Calculated properties

Calculations on Sc$_{2}$Ge$_{2}$Te$_{5}$ (P$\bar{3}$m1) (-1.5% uniaxial strain along [1-100]) with rev-vdW-DF2 yield a cell volume per atom of 28.3 Å³/atom. Calculations on CsPbFBr$_{2}$ (P4/mmm) (-0.75% uniaxial strain along [110]) with GGA-PBE yield a reciprocal of the direction-averaged inverse hole effective mass of 0.232 mₑ, a strain energy of 0.134 meV atom⁻¹ and an applied uniaxial stress (σ > 0 for tension) of -0.132 GPa. With r²SCAN, we obtain for Cr$_{6}$PSb$_{5}$ (R32) a net magnetization of 1.44 μ_B/atom. With GGA-PBEsol, we obtain for K2TaNbO6 (Pmm2) a lattice parameter a of 3.982 Å, a b of 7.965 Å, a unit cell dimension c of 4.015 Å, a theoretical density of 5.843 g/cc and an average nearest-neighbor distance of 2.119 Å. Calculations on Cd3Zn5O8 (Pm) with HSE06@PBE yield a computed electronic band gap of 1.67 eV. With SevenNet-l3i5 (machine-learned potential), we obtain for AlNO$_{4}$ (P3$_{2}$21) a lowest zone-centre optic mode frequency (negative when imaginary) of 78.80 1/cm. Calculations on BaSr$_{2}$Ni$_{6}$O$_{12}$ (P$\bar{6}$) with r²SCAN yield a computed E$_{CBM}$ − E$_{VBM}$ over the mesh k-points only (may exceed the true E$_{g}$, taken as 0 if below 0.1 eV) of 0.00 eV. With GGA-PBEsol, we obtain for Zr$_{2}$TiPdSi$_{4}$ (Pm) (+4.5% uniaxial strain along [001]) an electronic density of states near the Fermi level (within about 0.2 eV) of 0.435 states/eV per atom, a strain energy of 8.279 meV atom⁻¹ and an applied uniaxial stress (σ > 0 for tension) of 3.599 GPa. With GGA-PBE, we obtain for LaBiFe2O6 (R3) (-4.5% biaxial strain in the (11-20) plane, other dimensions held) (remark: doubtful) a reciprocal of the direction-averaged inverse hole effective mass of 1.798 mₑ. With DFT-LDA, we obtain for CrPdOSe (Pm) (+0.8% uniaxial strain along [001]) a lattice parameter a of 5.113 Å, a b of 3.028 Å, a unit cell dimension c of 7.190 Å, a theoretical density of 7.785 g/cc, an average nearest-neighbor distance of 2.066 Å and a min. Pd–1NN distance of 2.047 Å. With PET-OMat-S+D3(BJ) (machine-learned potential), we obtain for Mg2SiO4 (P-3m1) (-3% biaxial strain in the (10-10) plane) (remark: without LO-TO splitting) a highest Γ-point phonon frequency of 1012 1/cm. Experimentally, unstrained Mg2SiO4 (Fd-3m) has a highest zone-centre phonon of 834 cm⁻¹ (Raman). Calculations on ordered In$_{0.5}$Ga$_{0.5}$N (P3m1) with GGA-PBEsol yield a reciprocal of the direction-averaged inverse hole effective mass of 0.140 mₑ. Calculations on BN (F-43m) (+1% biaxial strain in the (001) plane) with PBE+D4 yield a cell volume per atom of 6.0 Å³/atom. In experiments on unstrained BN (F-43m), the volume is 5.91 Å³/atom (diffraction). With HSE06@PBE, we obtain for CuAu-ordered Ga$_{0.5}$Al$_{0.5}$N a computed electronic band gap of 4.18 eV. With mBJ, we obtain for Y$_{3}$Si$_{6}$N$_{11}$ (P4bm) (-1% uniaxial strain along [001]) a reciprocal of the direction-averaged inverse hole effective mass of 1.742 mₑ. With CHGNet 0.3.0 (machine-learned potential), we obtain for a two-dimensional (2D) nanosheet of carbon (+1% uniaxial strain in its plane, at right angles to a shortest lattice vector) a strain energy of 1.489 meV atom⁻¹ and a uniaxial membrane stress (negative in compression) of 2.076 N/m. Calculations on ordered Hf$_{0.5}$Zr$_{0.5}$C (R$\bar{3}$m) with GGA-PBEsol yield an E$_{form}$ of -0.97 eV atom⁻¹. Calculations on WZrS3Se (P3m1) with GFN1-xTB (tight binding) (remark: doubtful: it relaxed to a cell whose proportions differ from the given one's by over 8%) yield a C33 of 79.54 GPa, a C44 of 8.38 GPa and a Poisson's ratio (Hill) of 0.317. Calculations on Sc$_{2}$InAl$_{2}$N$_{5}$ (I4/mmm) (+2% uniaxial strain along [001], other dimensions held) with GGA-PBEsol yield an electron band mass of 0.27 mₑ. Calculations on silver aluminium oxide (R3m) (at 4.5 GPa) with GW (G₀W₀@PBE) yield a computed direct band gap of 2.953 eV. Calculations on TiNiSi$_{4}$ (R$\bar{3}$m) with GGA-PBEsol yield a lattice parameter a of 3.642 Å, a unit cell dimension c of 22.65 Å, a theoretical density of 4.191 g/cc and an average nearest-neighbor distance of 2.353 Å. With r²SCAN, we obtain for Ti$_{4}$CN$_{3}$ (Cmmm) (+1% biaxial strain in the (001) plane) a maximum distance from Ti to its first-shell neighbors of 2.182 Å and a lattice strain Δd/d$_{0}$ of the (001) planes of -0.529 %. With rev-vdW-DF2, we obtain for TaSTe (R3m) a computed electronic band gap of 0.00 eV. Calculations on arsenious sulfide (C2/m) with PET-OMat-S+D3(BJ) (machine-learned potential) yield a lowest zone-centre optic mode frequency (negative when imaginary) of 70.29 1/cm.